Simulation summary

## KAg2SbS3 [P-1]
vdW-DF3-opt2 results
ΔHf: -0.47 eV per atom

## Cd4As2I3 [Pa-3]
r2SCAN, corrected for spin-orbit coupling results
ΔHf: -0.46 eV per atom

## potassium tungstate [C2/m]
PBE0 results
ΔHf: -2.21 eV per atom
measured: formation enthalpy -2.2362 eV/atom

## RbSn2Br5 [I4/mcm]
PBE results
ΔHf: -1.05 eV per atom

## P2Se5 [P21/c]
r2SCAN+D3 results
ΔHf: -0.03 eV per atom

## bismuth oxyiodate [Pca21]
HSE06 results
ΔHf: -0.63 eV per atom

## yellow-phase CsSnI3 [Pnma]
optB86b-vdW results
ΔHf: -1.00 eV per atom

## alpha-manganese arsenide [P63/mmc]
SCAN results
ΔHf: -0.40 eV per atom
measured: formation enthalpy -13.7 kcal/mol (298 K)

## potassium perchlorate [Pnma]
B3LYP results
ΔHf: -0.56 eV per atom
measured: formation enthalpy -433.5 kJ/mol (orthorhombic, 298 K)

## α-vanadium pentoxide [Pmmn]
HSE06 results
ΔHf: -2.35 eV per atom
measured: formation enthalpy -1551 kJ/mol, or -2.296 eV/atom (powder, 298 K, standard enthalpy quoted from the CRC Handbook)

## alpha-Ce3Al
LAK results
ΔHf: -0.24 eV per atom
measured: formation enthalpy -22 kcal/mol (298 K)

## niobium tin carbide MAX phase [P63/mmc]
PBE+D3 results
ΔHf: -0.49 eV per atom

## AgBiP2S6 [P-1]
r2SCAN, corrected for spin-orbit coupling results
remark: it relaxed far from the starting structure
ΔHf: -0.31 eV per atom

## Ba2GdInTe5 [Cmc21]
HSE06, corrected for spin-orbit coupling results
ΔHf: -1.52 eV per atom

## Zn2SiO4 [R-3]
rev-vdW-DF2 results
ΔHf: -2.15 eV per atom
measured: formation enthalpy -391.3 kcal/mol (298 K)

## TlCuSe2 [I-42d]
PBEsol results
ΔHf: -0.20 eV per atom
measured: formation enthalpy -97.22 kJ/mol (298 K, EMF with liquid electrolyte)